DFT results

formula  space group  system  theory  result  observed
VOCl (vanadium oxymonochloride)  -  freestanding sheet  DFT (r2SCAN)  a-axis lattice constant 3.328 angstrom; unit-cell edge length b 3.761 angstrom; nearest-neighbor distance averaged over all atoms 2.103 angstrom; distance between the outermost atomic planes 5.234 angstrom; minimum first-shell distance around V 1.967 angstrom; largest V–ligand distance in the first coordination shell 2.375 angstrom  -
HfTi<sub>2</sub>VO<sub>8</sub>  Pmmm  -  DFT-PBE  a-axis lattice constant 3.034 angstrom; unit-cell edge length b 6.622 angstrom; c 6.625 angstrom; density ρ 5.653 g/cm^3; nearest-neighbor distance averaged over all atoms 1.971 angstrom  -
trigonal Te  P3121  -1% biaxial strain in the (0001) plane  PBE+D3(BJ)  a-axis lattice constant 4.267 angstrom; c 6.021 angstrom; density ρ 6.696 g/cm^3; nearest-neighbor distance averaged over all atoms 2.921 angstrom; minimum first-shell distance around Te 2.921 angstrom; largest Te–ligand distance in the first coordination shell 2.921 angstrom  unstrained Te (hexagonal chains, P3121): density = 6.25 g/cm³ (298 K); unstrained Te (α (γSe type), P3121): a = 4.457, c = 5.926 Å (298 K)
Hf<sub>2</sub>ZrTiS<sub>2</sub>Se<sub>6</sub>  Cm  (100) in-plane biaxial strain of -0.75%  r2SCAN+D3(BJ)  a-axis lattice constant 25.25 angstrom; unit-cell edge length b 3.649 angstrom; c 6.316 angstrom; density ρ 6.092 g/cm^3; nearest-neighbor distance averaged over all atoms 2.576 angstrom; minimum first-shell distance around Hf 2.527 angstrom  -
orthorhombic stannous selenide  Pnma  (100) in-plane biaxial strain of -2.4%  rev-vdW-DF2  a-axis lattice constant 11.84 angstrom; unit-cell edge length b 4.107 angstrom; c 4.333 angstrom; density ρ 6.233 g/cm^3; nearest-neighbor distance averaged over all atoms 2.784 angstrom; minimum first-shell distance around Sn 2.784 angstrom  SnSe (orthorhombic layered, Pnma): a = 4.19, b = 4.46, c = 11.57 Å (on the paper's own axes); unstrained SnSe (orthorhombic, Pnma): density = 6.18 g/cm³
InGa<sub>3</sub>N<sub>2</sub>As<sub>2</sub>  Pm  pressure: 4 GPa  DFT-PBE  a-axis lattice constant 6.093 angstrom; unit-cell edge length b 3.647 angstrom; c 6.364 angstrom; density ρ 5.893 g/cm^3; nearest-neighbor distance averaged over all atoms 2.102 angstrom; minimum first-shell distance around As 2.359 angstrom  -
SnGe3S2Se2  Pm  -2.4% uniaxial strain along [010]  rev-vdW-DF2  a-axis lattice constant 4.442 angstrom; unit-cell edge length b 3.780 angstrom; c 11.02 angstrom; density ρ 5.014 g/cm^3; nearest-neighbor distance averaged over all atoms 2.501 angstrom; minimum first-shell distance around Ge 2.419 angstrom  -
RuCo<sub>3</sub>Si<sub>8</sub>  Cmmm  -  DFT (LDA)  a-axis lattice constant 7.536 angstrom; unit-cell edge length b 10.88 angstrom; c 3.745 angstrom; density ρ 5.435 g/cm^3; nearest-neighbor distance averaged over all atoms 2.289 angstrom  -